Within GW (G0W0 from PBE), C3GeO8 (space group #5) is found to have a calculated minimum direct energy gap of 7.100 eV.
Within PBE0, a freestanding sheet of BiGeInTe4 (strained -0.5% along both in-plane axes) is found to have a calculated minimum direct energy gap of 1.687 eV.
Within GW (G0W0 from LDA), Al2AsSb (space group #156) is found to have a calculated minimum direct energy gap of 0.670 eV.
Within PBEsol, AlB2GaN4 (space group #8) ((001) plane strained biaxially by +2.4%) is found to have a calculated minimum direct energy gap of 3.868 eV.
Within PBEsol, Mg6O12SeW (space group #148) is found to have a calculated minimum direct energy gap of 3.010 eV.
Within revPBE, F3LiZn (space group #63) (under an applied pressure of 16 GPa) is found to have a calculated minimum direct energy gap of 5.245 eV.
Within HSE06@PBE, CdSeTeZn (space group #6) ((001) plane strained biaxially by +2%) is found to have a calculated minimum direct energy gap of 1.294 eV.
BH2O3RbZn2 (space group #155) (in the RbZn2BO3F2 lattice) was studied in HSE06@PBE, where its calculated minimum direct energy gap equals 5.714 eV.
Within GW (G0W0 from PBE), NbFeSb (space group F-43m) (+6.75% shear strain between [001] and [110]) is found to have a calculated minimum direct energy gap of 0.833 eV.
Within PBE, TaVO5 (space group Pmm2) is found to have a calculated minimum direct energy gap of 1.203 eV.
AlGaIn2S6 (space group #187) was studied in LAK, where its calculated minimum direct energy gap equals 1.285 eV.
Within PBE, double perovskite MgO6Sr2W (space group #87) (+1% strain along the [001] axis, no transverse cell relaxation) is found to have a calculated minimum direct energy gap of 3.206 eV. Experiment gives unstrained MgO6Sr2W (I4/m) an optical gap of 3.6 eV (onset of absorption, approximate).
B6N5P (space group #189) was studied in LDA, where its calculated minimum direct energy gap equals 0.947 eV.
In4S3Se3 (space group #10) was studied in HSE06+D3(BJ)-ATM, where its calculated minimum direct energy gap equals 1.147 eV.
Within HSE06@PBE, hexagonal BaCl2 is found to have a calculated minimum direct energy gap of 5.848 eV.
Within PBE, MgZnO2 (space group P3m1) is found to have a calculated minimum direct energy gap of 1.791 eV. As measured, MgZnO2 (alloy, P63mc) has a band gap of 4.5 eV (film).